crystal, space group, system, functional, remark, result, experimental value
KScPb2O6, Amm2, at 10 GPa, r²SCAN, -, mean atomic volume 14.0 Å³ per atom, -
RhCo, P3m1, -2.4% isotropic strain within the (0001) plane, MACE-MPA-0 (machine-learned potential), -, energy relative to the unstrained structure 24.92 meV per atom; average in-plane stress (tensile positive) -13.63 GPa, -
wurtzite GaP, P63mc, -, rVV10, -, mean atomic volume 21.0 Å³ per atom, GaP (F-43m): volume 20.24 Å³/atom (diffraction)
WC-type niobium(III) nitride, -, +2.25% isotropic strain within the (0001) plane, LDA, -, computed Eg 0.00 eV, "unstrained NbN (δ, cubic, Fm-3m): band gap 0 eV (a metal, no gap)"
TaMoN2, P-6, -, PBE+rVV10L, doubtful: it includes the strain energy of another functional's geometry, formation energy per atom -0.73 eV/atom, -
Ag2CuBr3, P-3m1, -, PBEsol, -, lowest optical phonon frequency at Γ (imaginary shown as negative) 19.55 cm⁻¹, -
titanium (Ti), P6/mmm, uniaxial strain ∥ [11-20]: +1%, PBE, -, mean atomic volume 17.2 Å³ per atom, unstrained Ti (P63/mmc): volume 17.66 Å³/atom (diffraction)
Ga3AlN4, P3m1, +2% isotropic strain within the (0001) plane, PBEsol, -, lowest optical phonon frequency at Γ (imaginary shown as negative) 108.5 cm⁻¹, -
MgLu2O4, I4/mmm, -, LAK, -, computed smallest direct gap 4.210 eV, -
In2TeSe, R3m, -, rev-vdW-DF2, doubtful, elastic stiffness constant C44 8.79 GPa; Hill-averaged Poisson ratio 0.274, -
Zn2CdHgTe4, Cm, -, PET-OMat-S (machine-learned potential), -, G_VRH 17.15 GPa; Hill-averaged Young's modulus 44.68 GPa; Hill-averaged Poisson ratio 0.302; polycrystalline longitudinal sound velocity 3.171 km s⁻¹; transverse sound velocity vt of the polycrystalline aggregate 1.688 km s⁻¹; Debye temperature ΘD from the average sound velocity 175.2 K, -
tetratantalum hafnium pentacarbide (HfTa4C5), C2/m, -, optB88-vdW, -, electronic DOS in a window of about ±0.2 eV centered on the Fermi energy 0.275 states/eV per atom, -
ZrW2VSi4, Pm, -, PBEsol, -, mean atomic volume 14.5 Å³ per atom, -
Cu2WS2Se2, P2, +1.5% uniaxial strain along [010], rev-vdW-DF2, doubtful, uniaxial stress (tension positive) 1.410 GPa, -
TaMoS4, -, freestanding sheet, PBE, -, mean NN distance 2.436 Å; thickness t measured between outermost atomic centres 3.124 Å; lattice parameter a 3.276 Å; b 5.679 Å; average nearest-neighbor distance at the 6-coordinate Ta site 2.461 Å, -
SnWO5, Pmn21, uniaxial strain ∥ [001]: +1.6%, PBE, -, maximum distance from W to its first-shell neighbors 2.111 Å; mean ε_trans -0.423 %, -
WMoO6, P4/nmm, -, HSE06, -, computed Eg 1.24 eV, -
MoW3S8, Imm2, -1% isotropic strain within the (010) plane, LDA, -, mean atomic volume 16.6 Å³ per atom, -
YSc2InN4, P4mm, "(001) in-plane biaxial strain of -2.25%, no out-of-plane cell relaxation", PET-MAD-S 1.6 (machine-learned potential), without LO-TO splitting, highest-frequency Γ mode without LO–TO splitting 609 cm⁻¹, -
zirconium(IV) fluoride (ZrF4), P2/c, -, LDA, doubtful, conduction-band effective mass 2.89 m_0, -
YLuTa2O8, C2, -, PBEsol, doubtful, conduction-band effective mass 1.43 m_0, -
W2Mo2SSe7, P3m1, -, LDA, -, mean atomic volume 19.3 Å³ per atom, -
VNiSi, F-43m, shear strain of +3.38% between the [001] and [110] directions, PBEsol, -, electronic DOS in a window of about ±0.2 eV centered on the Fermi energy 1.319 states/eV per atom; average Fermi velocity 1.447 10⁵ m/s; degree of spin polarisation around EF 77.54 %; largest on-site spin moment 0.743 μB; energy relative to the unstrained structure 4.352 meV per atom; shearing stress 3.114 GPa, -
arsenous iodide (AsI3), P-31m, -, HSE06, -, computed smallest direct gap 2.598 eV, -